Computed values

Formula  Space group  System  Theory  Remark  Result  experiment
Sc$_{3}$Se$_{2}$P$_{2}$  C2/m  -  N12  -  atomic volume 20.6 Å3/atom  -
IrNi  Pmmn  -  HSE06 hybrid DFT  -  formation energy per atom 0.12 eV/atom  -
TaAu$_{3}$  I4/mmm  -  DFT-LDA  -  formation energy per atom -0.04 eV/atom  -
La$_{2}$AgAl$_{7}$  P4mm  -  HISS  -  min. optical phonon freq. at Γ (imag. as negative) 63.60 cm^-1  -
Ba$_{2}$MgAl$_{7}$  P$\bar{4}$m2  -  SevenNet-0 (machine-learned potential)  -  Voigt–Reuss–Hill shear modulus 12.67 GPa; isotropic Young's modulus in the Voigt–Reuss–Hill (VRH) scheme 34.36 GPa; elastic tensor component C$_{11}$ 57.77 GPa; elastic tensor component C$_{12}$ 21.12 GPa; elastic tensor component C$_{13}$ 35.70 GPa; elastic tensor component C$_{33}$ 62.82 GPa  -
Pb$_{6}$S$_{5}$Se  P$\bar{3}$m1  -  r2SCAN meta-GGA  doubtful  CBM effective mass 0.17 m_e  -
Ti$_{3}$WO$_{8}$  Immm  -  r2SCAN meta-GGA  -  calculated electronic band gap 0.00 eV  -
CF$_{5}$NS$_{2}$  P$\bar{1}$  at 1 GPa  r2SCAN+D3(BJ)  -  atomic volume 13.7 Å3/atom  CF5NS2 (P-1) at ambient pressure: volume = 15.72 Å³/atom (diffraction)
Cd$_{2}$TiO$_{4}$  C2/m  -  DFT (PBEsol)  doubtful: two programs disagree under PBEsol  reciprocal of the direction-averaged inverse hole effective mass 2.746 m_e  -
Cd2Hg4Te3SSe2  P1  -  PET-OMAD-S (machine-learned potential)  -  atomic volume 30.7 Å3/atom  -
MnRhPtGa  F-43m  -  r2SCAN-L  -  calculated electronic band gap 0.00 eV  -
BaMoO$_{4}$  Cmcm  -  DFT (PBEsol)  -  formation energy per atom -2.60 eV/atom  BaMoO4 (scheelite, tetragonal, I41/a): formation enthalpy = -1550 kJ/mol (powder, 298.15 K, solution calorimetry)
GaAl$_{3}$As$_{4}$  P$\bar{4}$3m  -  evGW0@PBEsol  -  calculated electronic band gap 1.94 eV  Ga0.25Al0.75As (alloy, F-43m): band gap = 2.0 eV (300 K, indirect, Schottky barrier photoresponse)
Ta$_{2}$Nb$_{2}$Ru  I4/mmm  -  r2SCAN meta-GGA  -  mean density of states in a window of roughly ±0.2 eV centred on E$_{F}$ 0.578 states/eV per atom; Voigt–Reuss–Hill shear modulus 85.20 GPa; isotropic Young's modulus in the Voigt–Reuss–Hill (VRH) scheme 226.3 GPa; elastic tensor component C$_{11}$ 350.9 GPa; elastic tensor component C$_{12}$ 171.0 GPa; elastic tensor component C$_{13}$ 145.5 GPa  -
chalcopyrite GaAlN$_{2}$  -  -  rMGGAC  -  calculated electronic band gap 3.87 eV  -
Ca$_{3}$AlO  Pm$\bar{3}$m  -1% uniaxial strain along [110]  r2SCAN meta-GGA  -  average nearest-neighbor distance 2.600 Å  -
Ta$_{2}$GaC MAX phase  P6$_{3}$/mmc  -  r2SCAN meta-GGA  -  lattice constant a 3.105 Å; c lattice constant 13.57 Å; mass per unit volume 13.01 g cm⁻³; average nearest-neighbor distance 2.334 Å  a = 3.104, c = 13.57 Å (cell quoted from ICSD 617926), density = 13.05 g/cm³ (theoretical density from lattice parameters)
YMgAl  Imma  -  r2SCAN meta-GGA  -  atomic volume 22.7 Å3/atom  -
BaPb$_{2}$V$_{6}$O$_{18}$  C2  +3% shear strain between [001] and [010]  HSE06 hybrid DFT  -  calculated direct band gap 4.151 eV; elastic strain energy 0.795 meV atom⁻¹; τ 0.561 GPa  -
PtIn$_{2}$  Fm$\bar{3}$m  +1.2% biaxial strain in the (111) plane  DFT (PBEsol)  -  calculated electronic band gap 0.00 eV  -
Al$_{4}$SiC$_{4}$  P6$_{3}$mc  +0.75% biaxial strain in the (0001) plane  HSE06 hybrid DFT  -  strain component in the direction normal to (0001) -0.203 %  -
LaAlSe$_{2}$  Pm  -  BEEF-vdW  -  calculated electronic band gap 0.40 eV  -
InAl3NSb3  R3m  -  DFT (PBEsol)  -  formation energy per atom 0.00 eV/atom  -
IrNiCu  I4mm  -  DFT-LDA  -  mean density of states in a window of roughly ±0.2 eV centred on E$_{F}$ 1.234 states/eV per atom; average Fermi velocity 2.725 10⁵ m/s  -